First-principles data

silver gallium diselenide (space group R-3m, rhombohedral), on the lattice of AgAlSe2 | HSE03 | calculated VBM–CBM gap 0.72 eV [lab value: unstrained AgGaSe2 (I-42d): band gap 1.8 eV (powder, optical band gap)]
Ru2RhNiAl4 (space group Pmm2, orthorhombic), -3% uniaxial strain along [100] | vdW-DF2 | volume 13.7 A^3/atom